How well do first-principles methods describe BaGa2B2O7 (Cmcm)?

Volume. Calculations give 12.37 Å³/atom with r2SCAN meta-GGA, 12.19 Å³/atom with r²SCAN+rVV10, 12.98 Å³/atom with MACE-MPA-0 (machine-learned potential), 12.48 Å³/atom with HSE06 hybrid DFT, 12.89 Å³/atom with SevenNet-l3i5 (machine-learned potential) and 12.28 Å³/atom with GGA-PBEsol. Measurements give 12.36 Å³/atom (diffraction).